Simulation summary

We ran r2SCAN+SOC on Au3GaSn (010) in P2_1/m (4.2 Å film) and found that its theoretical bandgap energy is 0.0 eV.
We ran GGA-PBEsol on marcasite-type NiSe2 in Pnnm and found that its ΔH_f is -0.3 eV/atom. In experiments on NiSe2 (Pa-3), the formation enthalpy is -109 kJ/mol (give or take 0.044, at 298 K).
We ran AM05 on MgTl2SiTe3Se in Cm and found that its ΔH_f is -0.5 eV/atom.
When neutral V_Ge (site 6 of 6) in SnSi6CGe6 in P1 (28-atom cell, from the pure elements) is calculated with PET-OMAD-S (machine-learned potential), the E_form is 1.1 eV.
We ran r²SCAN on S_Se (site 1 of 3) in a sheet of gallium monoselenide (GaSe) (1 in 18) and found that its substitution energy E_sub is -0.1 eV.
We ran HSE on Cl_O (6-fold site) in Na4NpO5 in I4/m (1 in 20) and found that its theoretical energy gap between occupied and unoccupied states is 0.145 eV, its M_tot per cell is 5 Bohr magnetons and its largest atomic spin magnetic moment is 1.771 Bohr magnetons.
When neutral V_Si (3-fold site) in ScCoTiSi2 in C2/m (30-atom cell) is calculated with PBEsol+DMFT, the maximum long-time d-shell magnetic moment in the paramagnetic phase is 0.195 Bohr magnetons and the maximum instantaneous local moment of a d shell is 1.646 Bohr magnetons.
We ran SevenNet-0 (machine-learned potential) on NaSr3Sb2H (100) in Immm (11.8 Å film) and found that its surface energy σ is 0.6 J/m².
We ran GGA-PBEsol on TiV3C2P2 in P3m1 and found that its density of states within about 0.4 eV of the Fermi energy is 0.386 states/eV per atom.
We ran GGA-PBEsol on NbMnRh6 in P4/mmm and found that its density of states within about 0.4 eV of the Fermi energy is 0.933 states/eV per atom, its spin polarization around the Fermi energy is 23.97 % and its largest atomic spin magnetic moment is 3.172 Bohr magnetons.
We ran r²SCAN on Mn5Al8 in R3m (remark: doubtful) and found that its density of states within about 0.4 eV of the Fermi energy is 0.531 states/eV per atom, its spin polarization around the Fermi energy is -22.53 % and its largest atomic spin magnetic moment is 2.502 Bohr magnetons.
We ran vdW-DF on NaHfZr2O6 in Cm and found that its density of states within about 0.4 eV of the Fermi energy is 0.328 states/eV per atom.